DFT results

Ba₃TiFe₂O₉ [P3̄m1, no. 164] by PBEsol → unit-cell parameter a 5.612 Å, unit-cell parameter c 13.63 Å
NbW2CrP2 [P4mm], Ti substituting for Nb, 1 in 4 by PBE → unit-cell parameter a 3.181 Å, unit-cell parameter c 8.626 Å, relative variation of the volume per atom -0.442 %
In₂GaAs₃ [I4̄m2, no. 119] by LDA → unit-cell parameter a 4.160 Å, unit-cell parameter c 17.72 Å, mass per unit volume 5.676 g/cm3, mean nearest-neighbour distance 2.530 Å, minimum distance between any two atoms 2.469 Å
rutile MgF₂ [P4₂/mnm, no. 136], In_Mg, 1/8 substitution by r2SCAN → unit-cell parameter a 4.718 Å, unit-cell parameter c 3.128 Å, doped-site bond distance d_avg, averaged over the 6 nearest neighbours 2.242 Å, relative variation of the volume per atom 6.998 %
YSc₃In₂N₆ [Pmm2, no. 25] by PBEsol → unit-cell parameter a 3.264 Å, unit-cell parameter b 4.619 Å, unit-cell parameter c 9.708 Å, mass per unit volume 6.097 g/cm3, mean nearest-neighbour distance 2.258 Å, mean separation ⟨d⟩ between indium and its 6 closest neighbors 2.336 Å
ordered In₀.₅Ga₀.₅AlO₃ [Cm, no. 8], Cl_O (next to 2 Al, 1 Ga and 1 In), 1/18 substitution by PBEsol → unit-cell parameter a 12.61 Å, unit-cell parameter b 3.096 Å, unit-cell parameter c 6.043 Å, doped-site bond distance d_avg, averaged over the 4 nearest neighbours 2.479 Å, relative variation of the volume per atom 6.165 %
ordered Cd₀.₈Hg₀.₂Te [Cm, no. 8], Ga_Cd (site 4 of 4), 1/12 substitution by PBE → unit-cell parameter a 8.131 Å, unit-cell parameter b 4.694 Å, unit-cell parameter c 19.24 Å, doped-site bond distance d_avg, averaged over the 4 nearest neighbours 2.800 Å, relative variation of the volume per atom 0.006 %
Ti2RuCu [P4/mmm] by r2SCAN → unit-cell parameter a 3.078 Å, unit-cell parameter c 6.073 Å, mass per unit volume 7.515 g/cm3, mean nearest-neighbour distance 2.653 Å, minimum distance between any two atoms 2.651 Å
FeCoNi [C2/m] by LDA → unit-cell parameter a 12.60 Å, unit-cell parameter b 2.406 Å, unit-cell parameter c 4.197 Å, mass per unit volume 9.600 g/cm3, mean nearest-neighbour distance 2.406 Å, conventional unit cell angle β 109.4 °
Hf₃CN₂ [P3̄m1, no. 164] by PBEsol → unit-cell parameter a 3.208 Å, unit-cell parameter c 7.835 Å
Mg2Zn5O7 [R3m] by PBEsol → unit-cell parameter a 3.225 Å, unit-cell parameter c 55.01 Å
ScGaN2 [P4/mmm] by PBE → unit-cell parameter a 3.115 Å, unit-cell parameter c 4.439 Å, mass per unit volume 5.499 g/cm3, mean nearest-neighbour distance 2.203 Å, mean separation ⟨d⟩ between gallium and its 6 closest neighbors 2.208 Å
NiFe, slab cut parallel to the (101) plane, with a thickness of about 10 Å by PBEsol → unit-cell parameter a 2.467 Å, unit-cell parameter b 4.310 Å, mean nearest-neighbour distance 2.445 Å, thickness d from the bottommost to the topmost atom 8.048 Å
BiSbO₄ [Cmmm, no. 65] by PBE → unit-cell parameter a 7.195 Å, unit-cell parameter b 7.434 Å, unit-cell parameter c 3.309 Å, mass per unit volume 7.406 g/cm3, mean nearest-neighbour distance 2.073 Å, mean separation ⟨d⟩ between antimony and its 6 closest neighbors 2.057 Å
Ti₂CN [R3̄m, no. 166] by LDA → unit-cell parameter a 2.981 Å, unit-cell parameter c 14.65 Å
TiNiCuZn [P4mm, no. 99], Fe_Ni, 12.5% Fe substitution by PBE → unit-cell parameter a 3.016 Å, unit-cell parameter c 5.917 Å, doped-site bond distance d_avg, averaged over the 14 nearest neighbours 2.749 Å, relative variation of the volume per atom -0.441 %
ilmenite NiTiO₃ [R3̄, no. 148] by PBEsol (remark: not the ground state) → unit-cell parameter a 5.003 Å, unit-cell parameter c 13.55 Å, mass per unit volume 5.243 g/cm3, mean nearest-neighbour distance 1.901 Å, minimum distance between any two atoms 1.873 Å; vs observed: a = 5.028, c = 13.812 Å (powder, X-ray diffraction), density = 5.097 g/cm³
ordered Mg₀.₈Cd₀.₂S [Cm, no. 8] by PBE → unit-cell parameter a 7.034 Å, unit-cell parameter b 4.061 Å, unit-cell parameter c 16.73 Å
NbSiC₂ [Cm, no. 8], Sb_Si (site 2 of 2), 25% Sb-doped, at a (112̄0) biaxial strain of +1.2% (ordered structure's axes) by PBE → unit-cell parameter a 5.642 Å, unit-cell parameter b 3.289 Å, unit-cell parameter c 11.15 Å, doped-site bond distance d_avg, averaged over the 4 nearest neighbours 2.123 Å, relative variation of the volume per atom 2.933 %
LaZn₃Si₂ [P6/mmm, no. 191] by PBEsol → unit-cell parameter a 5.545 Å, unit-cell parameter c 3.972 Å, mass per unit volume 6.142 g/cm3, mean nearest-neighbour distance 2.659 Å, mean separation ⟨d⟩ between lanthanum and its 18 closest neighbors 3.341 Å
B₆As [R3̄m, no. 166], C_B (next to 6 B), 1/24 substitution by PBE (remark: doubtful) → unit-cell parameter a 6.152 Å, unit-cell parameter c 11.87 Å, doped-site bond distance d_avg, averaged over the 6 nearest neighbours 1.791 Å, relative variation of the volume per atom -0.755 %
rock-salt ScN by PBEsol → unit-cell parameter a 4.472 Å; vs observed: a = 4.51 Å (rock-salt)
Be₂Li [Fd3̄m, no. 227] by PBE → unit-cell parameter a 6.271 Å
WMo2S4Se2 [Cm] by PBE+D3(BJ) → unit-cell parameter a 12.42 Å, unit-cell parameter b 3.198 Å, unit-cell parameter c 9.618 Å, mass per unit volume 6.746 g/cm3, mean nearest-neighbour distance 2.426 Å, conventional unit cell angle β 121.5 °